Simulation summary

| crystal | symmetry | case | theory | remark | result | experimental value |
|---|---|---|---|---|---|---|
| Ga2 In1 N3 | P63mc | carbon-for-nitrogen substitution (CN) (next to 4 Ga), 5.56% C | WC | - | calculated widest DOS gap near the Fermi level EF 0.567 eV; calculated HOMO-LUMO gap 0.000 eV | - |
| O2 Si1 | R32 | - | Vashishta (force field) | - | volume 15.6 A^3/atom | O2 Si1 (P3221): volume = 12.57 Å³/atom (diffraction) |
| As | Cmce | - | PBE+D3 | - | density of states N(E) averaged over approximately EF ± 0.4 eV 0.123 states/eV per atom | - |
| 4H-SiC | P63mc | (10-10) surface, 10.7 Å film, hydrogen-capped | DFT (LDA) | - | surface energy γ relative to the bulk crystal and gas-phase H2 -0.292 J/m^2 | - |
| Ge2 Si1 | C2/c | - | PET-MAD-S 1.6 (machine-learned potential) | - | heat of formation 0.00 eV per atom | - |
| Li2 O3 Si1 | Cmc21 | - | DFT-r2SCAN | - | calculated widest DOS gap near the Fermi level EF 6.066 eV; calculated HOMO-LUMO gap 6.066 eV | - |
| MoSi4C5 | P3m1 | neutral Mo vacancy, 40-atom cell | GFN1-xTB (tight binding) | - | density of states N(E) averaged over approximately EF ± 0.4 eV 0.186 states/eV per atom | - |
| Au5 Cu1 Sn6 | P-3m1 | (10-10) surface, 3.7 Å film | PBE+D3(BJ) | doubtful: it includes the strain energy of another functional's geometry | surface energy γ 0.87 J/m^2 | - |